Computed values

rigid-ion Morse (force field) run on Ge₃O₈Sn in Cmmm, #65, -1.2% uniaxial deformation along [010] finished: mean atomic volume = 9.9 Å^3/atom
PET-OMat-S (machine-learned potential) run on Al₈Co₄Sc in I4/mmm, #139, -0.8% biaxial strain parallel to (110) finished: mean atomic volume = 13.8 Å^3/atom
PET-OMAD-S (machine-learned potential) run on H₂TiZr in Pmmm, #47, +1% biaxial strain parallel to (010) finished: mean atomic volume = 11.4 Å^3/atom
PET-OMat-S (machine-learned potential) run on ZrNiAl-type LaPtSn finished: mean atomic volume = 24.2 Å^3/atom; vs measured: LaPtSn (Pnma): volume 23.63 Å³/atom (diffraction)
SevenNet-0 (machine-learned potential) run on CMoNbSi in P3m1, #156, P3m1 ordering, 14% unlike pairs finished: mean atomic volume = 13.6 Å^3/atom
PBEsol run on cubic perovskite CaHfO3 in Pm-3m finished: mean atomic volume = 13.4 Å^3/atom
vdW-DF-cx run on Hf₃S₄Se₂ in P3m1, #156 finished: mean atomic volume = 22.6 Å^3/atom
PBE+D3(BJ) run on Cd₃O₈Sn₃Zn₂ in P4mm, #99, external pressure of 1 GPa finished: mean atomic volume = 15.4 Å^3/atom